Computed values

[G0W0@r2SCAN] Br1 Ga1 Se1 [P21/c, monoclinic]: lowest direct r2SCAN+G0W0 bandgap = 3.99 eV, smallest vertical gap minus band gap by single-shot GW on r2SCAN orbitals = 0.00 eV
[G0W0@r2SCAN] La2 O4 Zn1 [I4/mmm, tetragonal]: lowest direct r2SCAN+G0W0 bandgap = 3.44 eV, smallest vertical gap minus band gap by single-shot GW on r2SCAN orbitals = 1.02 eV
[G0W0@r2SCAN] B5 C1 Rb1 [P4mm, tetragonal]: lowest direct r2SCAN+G0W0 bandgap = 2.05 eV, smallest vertical gap minus band gap by single-shot GW on r2SCAN orbitals = 0.04 eV
[G0W0@r2SCAN] As2 Cd2 H1 Rb1 [I4mm, tetragonal], start: r²SCAN: lowest direct r2SCAN+G0W0 bandgap = 1.32 eV, smallest vertical gap minus band gap by single-shot GW on r2SCAN orbitals = 0.12 eV
[G0W0@r2SCAN] O4 Ta1 Y1 [Cmc21, orthorhombic]: lowest direct r2SCAN+G0W0 bandgap = 5.95 eV, smallest vertical gap minus band gap by single-shot GW on r2SCAN orbitals = 0.30 eV [experiment: O4 Ta1 Y1 (C2/c): band gap = 5.0 eV (transmittance)]
[G0W0@r2SCAN] In1 Li1 Nb1 Rh1 [F-43m, cubic], start: r²SCAN: lowest direct r2SCAN+G0W0 bandgap = 1.24 eV, smallest vertical gap minus band gap by single-shot GW on r2SCAN orbitals = 0.44 eV
[G0W0@r2SCAN] K2 Pd1 S2 [Immm, orthorhombic], start: r²SCAN: lowest direct r2SCAN+G0W0 bandgap = 3.04 eV, smallest vertical gap minus band gap by single-shot GW on r2SCAN orbitals = 0.52 eV
[G0W0@r2SCAN] LiTaOF4 [C2]: lowest direct r2SCAN+G0W0 bandgap = 7.86 eV, smallest vertical gap minus band gap by single-shot GW on r2SCAN orbitals = 0.01 eV
[G0W0@r2SCAN] Na2 Nb4 O11 [Cmm2, orthorhombic]: lowest direct r2SCAN+G0W0 bandgap = 4.60 eV, smallest vertical gap minus band gap by single-shot GW on r2SCAN orbitals = 1.01 eV [experiment: Na2 Nb4 O11 (C2/c): band gap = 3.6 eV (powder)]
[G0W0@r2SCAN] anatase TiO2 [I41/amd, tetragonal]: lowest direct r2SCAN+G0W0 bandgap = 4.07 eV, smallest vertical gap minus band gap by single-shot GW on r2SCAN orbitals = 0.34 eV [experiment: smallest direct gap = 3.98 eV (anatase, experiment quoted from earlier work)]
[G0W0@r2SCAN] rhombohedral Ba2BiTaO6, start: r²SCAN: lowest direct r2SCAN+G0W0 bandgap = 4.02 eV, smallest vertical gap minus band gap by single-shot GW on r2SCAN orbitals = 0.04 eV [experiment: Ba2BiTaO6 (R-3): band gap = 3.2 eV (film, 40 nm, optical absorption)]
[G0W0@r2SCAN] Ge3 K1 O9 Ta1 [P-6c2, hexagonal]: lowest direct r2SCAN+G0W0 bandgap = 6.70 eV, smallest vertical gap minus band gap by single-shot GW on r2SCAN orbitals = 0.15 eV
[G0W0@r2SCAN] wurtzite ZnTe [P63mc, hexagonal]: lowest direct r2SCAN+G0W0 bandgap = 2.54 eV, smallest vertical gap minus band gap by single-shot GW on r2SCAN orbitals = 0.00 eV [experiment: ZnTe (P63mc): band gap = 2.3 eV (nanostructure, micro-photoluminescence of single nanowires at room temperature)]
[G0W0@r2SCAN] K1 Nb1 O2 [P63/mmc, hexagonal], start: r²SCAN: lowest direct r2SCAN+G0W0 bandgap = 2.28 eV, smallest vertical gap minus band gap by single-shot GW on r2SCAN orbitals = 0.36 eV
[G0W0@r2SCAN] Ca1 Cd1 O2 [I41/amd, tetragonal], start: r²SCAN: lowest direct r2SCAN+G0W0 bandgap = 3.76 eV, smallest vertical gap minus band gap by single-shot GW on r2SCAN orbitals = 0.97 eV [experiment: Cd0.5Ca0.5O (alloy, Fm-3m): optical gap = 2.83 eV]
[G0W0@r2SCAN] As1 Cl1 Hg2 [P2/m, monoclinic], start: r²SCAN: lowest direct r2SCAN+G0W0 bandgap = 0.85 eV, smallest vertical gap minus band gap by single-shot GW on r2SCAN orbitals = 0.00 eV
[G0W0@r2SCAN] ordered Cs0.5Na0.5AcO2 [P63/mmc, hexagonal]: lowest direct r2SCAN+G0W0 bandgap = 5.16 eV, smallest vertical gap minus band gap by single-shot GW on r2SCAN orbitals = 0.06 eV
[G0W0@r2SCAN] O4 Sb1 Sc1 [Cmmm, orthorhombic]: lowest direct r2SCAN+G0W0 bandgap = 4.06 eV, smallest vertical gap minus band gap by single-shot GW on r2SCAN orbitals = 0.00 eV
[G0W0@r2SCAN] Cd3 Cl4 S1 [R3m, rhombohedral], start: r²SCAN: lowest direct r2SCAN+G0W0 bandgap = 3.40 eV, smallest vertical gap minus band gap by single-shot GW on r2SCAN orbitals = 0.00 eV
[G0W0@r2SCAN] ordered Cs0.5K0.5SnP [P63/mmc, hexagonal], start: r²SCAN: lowest direct r2SCAN+G0W0 bandgap = 1.25 eV, smallest vertical gap minus band gap by single-shot GW on r2SCAN orbitals = 0.00 eV
[G0W0@r2SCAN] As2 Cs1 Pd1 Tl1 [Cmcm, orthorhombic], start: r²SCAN: lowest direct r2SCAN+G0W0 bandgap = 1.14 eV, smallest vertical gap minus band gap by single-shot GW on r2SCAN orbitals = 0.17 eV
[G0W0@r2SCAN] Ca1 Li1 N2 Sc1 [P3m1, trigonal]: lowest direct r2SCAN+G0W0 bandgap = 4.25 eV, smallest vertical gap minus band gap by single-shot GW on r2SCAN orbitals = 0.40 eV
[G0W0@r2SCAN] As2 Te2 W1 [P3m1, trigonal], start: r²SCAN: lowest direct r2SCAN+G0W0 bandgap = 1.31 eV, smallest vertical gap minus band gap by single-shot GW on r2SCAN orbitals = 0.23 eV
[G0W0@r2SCAN] Li4TiS3Br2 [Imm2]: lowest direct r2SCAN+G0W0 bandgap = 2.72 eV, smallest vertical gap minus band gap by single-shot GW on r2SCAN orbitals = 0.00 eV
[G0W0@r2SCAN] HoScO3 [Pnma] (remark: 4f levels left out): lowest direct r2SCAN+G0W0 bandgap = 7.25 eV, smallest vertical gap minus band gap by single-shot GW on r2SCAN orbitals = 0.06 eV [experiment: HoScO3 (Pnma): band gap = 5.95 eV (film, ellipsometry)]
[G0W0@r2SCAN] defect chalcopyrite CdGa2Te4 [I-4], start: r²SCAN: lowest direct r2SCAN+G0W0 bandgap = 2.27 eV, smallest vertical gap minus band gap by single-shot GW on r2SCAN orbitals = 0.00 eV
[G0W0@r2SCAN] As3 Cd1 O6 Rb1 [Ama2, orthorhombic]: lowest direct r2SCAN+G0W0 bandgap = 4.97 eV, smallest vertical gap minus band gap by single-shot GW on r2SCAN orbitals = 0.10 eV
[G0W0@r2SCAN] NaB5C [P4mm]: lowest direct r2SCAN+G0W0 bandgap = 2.58 eV, smallest vertical gap minus band gap by single-shot GW on r2SCAN orbitals = 0.17 eV
[G0W0@r2SCAN] ordered RbZnAs0.5P0.5 [P-6m2, hexagonal], start: r²SCAN: lowest direct r2SCAN+G0W0 bandgap = 1.41 eV, smallest vertical gap minus band gap by single-shot GW on r2SCAN orbitals = 0.00 eV
[G0W0@r2SCAN] Ba2 Hf1 Se4 [I4/mmm, tetragonal], start: r²SCAN: lowest direct r2SCAN+G0W0 bandgap = 1.81 eV, smallest vertical gap minus band gap by single-shot GW on r2SCAN orbitals = 0.18 eV
[G0W0@r2SCAN] Ca3 H2 O4 [P63mc, hexagonal], start: r²SCAN: lowest direct r2SCAN+G0W0 bandgap = 6.88 eV, smallest vertical gap minus band gap by single-shot GW on r2SCAN orbitals = 0.00 eV
[G0W0@r2SCAN] Be1 O4 Rh2 [Pnma, orthorhombic]: lowest direct r2SCAN+G0W0 bandgap = 2.19 eV, smallest vertical gap minus band gap by single-shot GW on r2SCAN orbitals = 0.05 eV